Sc5Pt4Si in No. 123 was studied in AM05, where its calculated band gap equals 0.00 eV.

ordered InAs0.4Sb0.6 in No. 44 was studied in r²SCAN, where its lattice constant a equals 4.511 Å, its lattice constant b equals 22.54 Å, its lattice constant c equals 6.373 Å, its density equals 5.582 g/cm³ and its mean distance to the nearest neighbour equals 2.709 Å.

Within LDA, α-oxygen in No. 12 (uniaxially strained by +2% along [010]) is found to have a largest spin moment on one atom of 1.000 μB.

Ti2TaCu6 in P6/mmm (at 6 GPa) was studied in r²SCAN, where its volume equals 12.8 Å³/atom.

In3As2Sb in No. 164 (uniaxially strained by +2.4% along [0001]) was studied in r2SCAN+D3(BJ), where its density of states within about 0.2 eV of the Fermi level equals 0.446 states/eV per atom.

Within r2SCAN+D3(BJ)-ATM, Pd4Ag5 in No. 71 (+3% (100) biaxial strain) is found to have a density of states within about 0.2 eV of the Fermi level of 0.433 states/eV per atom.

NbVF6 in No. 139 (+2% biaxial strain in (110), no Poisson relaxation) was studied in HSE06, where its largest spin moment on one atom equals 2.646 μB.

Within PBEsol, BaPbHgO2Cl2 in No. 8 is found to have a volume of 22.8 Å³/atom.

YScSb in No. 129 was studied in r²SCAN, where its formation energy equals -1.02 eV/atom.

Within HSE06, Nb3MoN2 in P3m1 is found to have a density of states within about 0.2 eV of the Fermi level of 0.407 states/eV per atom, a shear modulus (Hill average) of 115.4 GPa, a Young's modulus (Hill average) of 302.7 GPa, an elastic constant C11 of 444.5 GPa, an elastic constant C12 of 130.0 GPa and an elastic constant C13 of 205.2 GPa.

Within PBEsol, Ca2MgCu2 in No. 71 is found to have an elastic Debye temperature of 280.3 K.

Ru3Co2Al5 in R-3m was studied in PBEsol, where its density of states within about 0.2 eV of the Fermi level equals 0.671 states/eV per atom.

inverse Heusler Mn2CoGe in F-43m (-1.5% biaxial strain in the (001) plane) was studied in PBEsol, where its magnetic moment equals 0.75 μB/atom. In experiments on unstrained Mn2CoGe (F-43m), the saturation moment per atom is 0.7475 μB (polycrystal, 5 K, SQUID).

CdInGaGeN4 in No. 82 (uniaxially strained by -2% along [100]) was studied in PBEsol, where its hole mass (harmonic mean over directions) equals 0.226 m_e, its energy relative to the unstrained cell equals 2.110 meV/atom and its uniaxial stress, positive in tension equals -2.434 GPa.

Within r²SCAN, CuWS4 in No. 13 (external pressure of 2 GPa) is found to have a lattice constant a of 5.264 Å, a lattice constant b of 6.947 Å, a lattice constant c of 5.871 Å, a density of 5.812 g/cm³, a mean distance to the nearest neighbour of 2.291 Å and a shortest distance from Cu to its first shell of neighbours of 2.331 Å.

Within MACE-MPA-0 (machine-learned potential), Sc2MnAgC in No. 123 (+2.25% shear deformation between [001] and [110]) is found to have an energy relative to the unstrained cell of 1.158 meV/atom and a shear stress of 1.042 GPa.

Within r²SCAN, Pb2ScO3F in No. 129 is found to have a volume of 15.6 Å³/atom.

Within evGW@r2SCAN, ordered In0.6Sc0.4N in No. 12 is found to have a calculated smallest direct gap of 2.762 eV.

uranium trialuminide in No. 221 (uniaxially strained by +1.5% along [001]) was studied in LDA (remark: not the ground state; doubtful), where its mean Fermi velocity equals 1.901 10⁵ m/s.

Within PBEsol, Pt3CuNi4 in Pmm2 is found to have a density of 14.74 g/cm³, a mean distance to the nearest neighbour of 2.506 Å, a lattice constant a of 2.648 Å, a lattice constant b of 3.584 Å, a lattice constant c of 10.48 Å and a mean distance from the Cu site to its 12 nearest neighbours of 2.617 Å.

hexagonal triuranium octoxide was studied in PBEsol, where its lattice constant a equals 6.760 Å, its lattice constant c equals 4.124 Å, its density equals 8.566 g/cm³ and its mean distance to the nearest neighbour equals 2.105 Å. Experimentally, U3O8 (Amm2) has a density of 8390 kg/m³.

Within r²SCAN, Mn2Rh4NiPd in No. 65 is found to have a calculated band gap of 0.00 eV.

CuZnO2 in P3m1 was studied in r²SCAN, where its lattice constant a equals 3.192 Å, its lattice constant c equals 5.258 Å, its density equals 5.758 g/cm³, its mean distance to the nearest neighbour equals 1.943 Å, its shortest distance from Zn to its first shell of neighbours equals 1.948 Å and its longest distance from Zn to its first shell of neighbours equals 2.003 Å.

SnHg5SeTe5 in No. 6 was studied in PET-OMat-S (machine-learned potential), where its formation energy equals -0.09 eV/atom.